DFT results

rhombohedral RbSbTe₂ (R3̄m)
functional: r2SCAN+rVV10
ΔH_f: -0.61 eV atom⁻¹

orthorhombic Ni₂Er₇Te₂ (Imm2), (011)-oriented surface
functional: r2SCAN
remark: on the first side of (011), N next to Er, H to Er and Ni
r2SCAN NH₃* dissociation barrier: 0.56 eV
final-state energy for NH₃ dissociation onto adjacent sites (r2SCAN): -2.38 eV
DFT-r2SCAN transition-state energy for bond cleavage in NH₃: -0.377 eV

rhombohedral ThCeN₂ (R3̄m)
functional: r2SCAN
computed band gap: 0.00 eV

hexagonal ZnTiHfN (P6₃mc)
functional: r2SCAN
shear elastic modulus: 96 GPa
tensile modulus: 238 GPa

monoclinic ZrHfS₆ (Pm)
functional: G0W0 from r2SCAN (with r2SCAN's spin-orbit coupling added)
computed lowest direct energy gap at the G0W0 level including spin–orbit interaction: 2.34 eV
computed minimum direct gap minus fundamental gap from G0W0 with spin-orbit coupling: 0.09 eV

Sc5Bi4Se (I4/mmm)
functional: r2SCAN+rVV10
crystal density: 7.42 g/cc
signed distance to the hull of all other phases (positive above): 35 meV per atom
crystal binding energy relative to isolated atoms: 4.42 eV atom⁻¹
N(E_F): 0.28 per eV per atom

MgZnS2 (Pna21), (010) surface
functional: the study of adsorption in HSE06 (starting from r2SCAN+rVV10's structures)
DFT-HSE06 adsorption energy of atomic oxygen: 1.87 eV
DFT-HSE06 adsorption energy of atomic sulfur: 0.85 eV
HSE06 adsorption energy of O relative to that of S: 1.02 eV

cubic titanium monophosphide (TiP) (F4̄3m)
functional: r2SCAN
ΔH_f: -0.64 eV atom⁻¹
expt.: TiP (P63/mmc): formation enthalpy -282.8 kJ/mol (298 K)

trigonal Zn₂BaP₂ (P3̄m1)
functional: r2SCAN
volume: 22.1 Å3/atom
expt.: Zn2BaP2 (I4/mmm): volume 21.37 Å³/atom (diffraction)

monoclinic Sn₃CoCd₄Ag₈Se₁₂S₄ (Cm)
functional: r2SCAN+rVV10
crystal density: 5.62 g/cc
signed distance to the hull of all other phases (positive above): 63 meV per atom
crystal binding energy relative to isolated atoms: 3.18 eV atom⁻¹
N(E_F): 0.21 per eV per atom

trigonal Cu₂SrGeS₄ (P3₂21)
functional: r2SCAN
ε_∞: 6.95
wavenumber of the lowest optical phonon at the Γ point: 49 cm-1
ω_max(Γ) with LO–TO splitting: 413 cm-1

calcite-type gallium borate (R3̄c)
functional: a search for surface states (r2SCAN)
computed intrusion of empty surface bands into the bulk gap: 0.28 eV
computed intrusion of filled surface bands into the bulk gap: 0.73 eV
computed combined extension of occupied and unoccupied surface states into the gap: 1.01 eV

hexagonal Ti₃C₂Sb (P6₃/mmc)
functional: PBEsol
crystal density: 6.19 g/cc
signed distance to the hull of all other phases (positive above): -11 meV per atom
N(E_F): 0.41 per eV per atom

triclinic MoVGaO₇ (P1̄)
functional: r2SCAN+U
shear elastic modulus: 29 GPa
tensile modulus: 77 GPa

hexagonal CoRe₃ (P6₃/mmc), (0001)-oriented surface
functional: r2SCAN
specific surface energy: 2.91 J m-2

monoclinic PdHfGe (P2₁/m)
functional: r2SCAN
volume: 16.8 Å3/atom